{"formula": "Ga5PBi2Sb2", "sg": "R3m", "xc": "MACE-MPA-0 (machine-learned potential)", "volume [Å³/atom]": 29.1}
{"formula": "PGaO2S", "sg": "P4mm", "xc": "r2SCAN+D3(BJ)", "volume [Å³/atom]": 13.4}
{"formula": "Ag2HgGeS2Se2", "sg": "Fmm2", "xc": "HSE12s", "volume [Å³/atom]": 25.0}
{"formula": "InIr2Ta", "sg": "Fm-3m", "xc": "PBEsol", "volume [Å³/atom]": 16.3}
{"formula": "GaZn2Cu", "sg": "P6_3/mmc", "xc": "PET-OMat-S (machine-learned potential)", "volume [Å³/atom]": 15.1}
{"formula": "LaZnAl2Si", "sg": "Fmm2", "xc": "HSE06", "volume [Å³/atom]": 19.5}
{"formula": "eta-AuSn4", "sg": "Ccce", "case": "-1.6% biaxial strain in the (010) plane", "xc": "r2SCAN", "volume [Å³/atom]": 25.1, "measured": "unstrained AuSn4 (Aea2): volume = 24.84 Å³/atom (diffraction)"}
{"formula": "SiGe", "sg": "P3m1", "case": "at 6 GPa", "xc": "PET-OMAD-S (machine-learned potential)", "volume [Å³/atom]": 19.8}
{"formula": "Be2Cd2SeTe3", "sg": "Amm2", "xc": "PET-OMat-S (machine-learned potential)", "volume [Å³/atom]": 27.4}
{"formula": "KPN2", "sg": "Fd-3m", "xc": "HSE06", "volume [Å³/atom]": 12.7}
{"formula": "ZnCd2HgS3Se", "sg": "Pm", "xc": "r2SCAN", "volume [Å³/atom]": 24.8}
{"formula": "CuLuO2", "sg": "P6_3/mmc", "case": "-1.5% equibiaxial strain in (10-10)", "xc": "r2SCAN+D3(BJ)-ATM", "volume [Å³/atom]": 14.1}
{"formula": "Cd3ZnTe4", "sg": "P-4m2", "xc": "MS1", "volume [Å³/atom]": 33.3}
{"formula": "1T-TiS2", "sg": "P-3m1", "case": "uniaxially strained by -2% along [11-20]", "xc": "r2SCAN+rVV10", "volume [Å³/atom]": 19.0, "measured": "unstrained TiS2 (P-3m1): volume = 18.96 Å³/atom (diffraction)"}
{"formula": "Cu2CdGeTe4", "sg": "I-42m", "case": "+1.6% uniaxial strain along [001]", "xc": "r2SCAN", "volume [Å³/atom]": 28.8}
{"formula": "Fr2PdH6", "sg": "Fm-3m", "case": "at 3 GPa", "xc": "PBEsol+D3(BJ)", "volume [Å³/atom]": 16.6}